Simulation summary

Sr3Ge2O7 (I4/mmm), +1.5% uniaxial strain along [110] / GGA-PBEsol / computed band gap: 1.51 eV
hexagonal niobium sulfide NbS (#194), wurtzite input cell / HSE (remark: doubtful: it includes the strain energy of another functional's geometry) / formation energy: -0.51 eV per atom
monoclinic lanthanum silver oxide La$_{3}$AgO$_{6}$ (#10) / GGA-PBEsol (remark: doubtful) / mean electron effective mass: 1.81 electron masses
orthorhombic C$_{4}$H$_{6}$N$_{2}$S$_{2}$Sn (#59), at 4 gigapascals / revM11 / computed band gap: 10.16 eV
orthorhombic potassium calcium niobium oxide KCaNb$_{2}$O$_{6}$ (#65), shear strain of +4.5% between the [010] and [001] directions / PBEsol+DMFT / largest lasting moment of a d shell in the paramagnet: 0.124 μB / largest instantaneous moment of a d shell: 1.420 μB / mass enhancement of the quasiparticles: 1.141
rhombohedral NaLiHfTeO$_{6}$ (#146) / mBJ (remark: doubtful) / hole mass (harmonic mean over directions): 5.804 m_e
W2S3Se (R3m), R3m order with 15% unlike pairs / r²SCAN+D3(BJ) / formation energy: -0.89 eV per atom
trigonal CoNi$_{3}$SiGe (#156), at 9 gigapascals / MACE-MPA-0 (machine-learned potential) / volume: 10.8 Å³ per atom
BiTe2Br4 (P-1) / MN12-SX / computed band gap: 1.58 eV
cubic CrGa intermetallic (#227), lattice parameters set to CrAl values / DFT-LDA / net magnetic moment: 0.00 μB per atom
CuBi (Pmma), +2% biaxial strain in the (001) plane, other dimensions held / DFT-LDA (remark: doubtful) / density of states within about 0.2 eV of the Fermi level: 0.355 states/eV per atom
chalcopyrite ZnSnP$_{2}$ (#122), under biaxial strain of +3% in the (110) plane / HSE / volume: 23.8 Å³ per atom
trigonal Ti$_{3}$S$_{4}$Te$_{2}$ (#164), under biaxial strain of -2.25% in the (0001) plane / sX-LDA / computed band gap: 0.00 eV
rhombohedral zirconium niobium oxide ZrNb$_{3}$O$_{6}$ (#148) / HSE / computed band gap: 1.98 eV
tetragonal nickel cadmium zinc selenide Ni$_{2}$CdZn$_{2}$Se$_{5}$ (#119) / optB88-vdW / density of states within about 0.2 eV of the Fermi level: 0.587 states/eV per atom
orthorhombic ordered InSbSe$_{1.5}$Te$_{1.5}$ (#44) / PET-MAD-S 1.6 (machine-learned potential) / formation energy: -0.14 eV per atom
rhombohedral strontium aluminum hafnium oxide SrAl$_{2}$HfO$_{6}$ (#155) / r²SCAN / computed smallest direct gap: 4.348 eV
beta-PbO (#57), at 4 gigapascals / r²SCAN+rVV10 / volume: 17.4 Å³ per atom [lab value: PbO (Pbcm) at ambient pressure: volume 19.30 Å³/atom (diffraction)]
tetragonal Zr$_{6}$C$_{2}$O (#136), lattice parameters set to Ti$_{6}$C$_{2}$O values / HSE / density of states within about 0.4 eV of the Fermi level: 0.394 states/eV per atom
tetragonal zirconium antimonide Zr$_{3}$Sb (#82) / PET-OMat-S (machine-learned potential) / formation energy: -0.49 eV per atom
cubic barium strontium uranium oxide Ba$_{2}$SrUO$_{6}$ (#225) / r²SCAN / formation energy: -3.27 eV per atom [lab value: Ba2SrUO6 (perovskite type): formation enthalpy -3257.3 kJ/mol (298.15 K, solution calorimetry)]
orthorhombic molybdenum cobalt silicide MoCoSi (#62) / DFT-LDA (remark: doubtful: it includes the strain energy of another functional's geometry) / formation energy: -0.56 eV per atom
RhSb2 (P21/c) / N12 / volume: 21.2 Å³ per atom [lab value: volume 21.58 Å³/atom (diffraction)]
monoclinic lead fluoride PbF$_{4}$ (#15) / HSE06+D3 / computed band gap: 3.45 eV
ScTaPt4Ga2 (P-6m2) / GGA-PBEsol / volume: 16.4 Å³ per atom
cubic Ne (#225) / r²SCAN+D3(BJ) / shear modulus (Hill average): 2.32 GPa / Young's modulus (Hill average): 5.90 GPa / elastic constant C11: 6.10 GPa / elastic constant C12: 3.37 GPa / elastic constant C44: 3.31 GPa
tetragonal calcium iron iridium germanide CaFeIrGe$_{2}$ (#119), under biaxial strain of +0.75% in the (100) plane / HSE / density of states within about 0.2 eV of the Fermi level: 0.288 states/eV per atom / spin polarisation near the Fermi level: 17.94 % / largest spin moment on one atom: 3.213 μB
monoclinic C$_{4}$H$_{3}$Cl$_{2}$NS (#14) / r²SCAN+D3(BJ) (remark: without LO-TO splitting) / highest zone-center phonon frequency: 3228 cm⁻¹
InSnS (R-3m) / r²SCAN+D3(BJ) / density of states within about 0.2 eV of the Fermi level: 0.101 states/eV per atom
tetragonal ZrHfCu intermetallic (#107) / GGA-PBEsol / volume: 18.4 Å³ per atom
Cs2InF5 (P4/mmm) / GGA-PBEsol (remark: without LO-TO splitting) / highest zone-center phonon frequency: 477 cm⁻¹
trigonal strontium zinc phosphide SrZn$_{5}$P$_{4}$ (#164) / r²SCAN / density: 4.830 g/cm³ / mean distance to the nearest neighbour: 2.512 Å / lattice constant a: 3.979 Å / lattice constant c: 13.50 Å / mean distance from the Zn site to its first shell of neighbours: 2.524 Å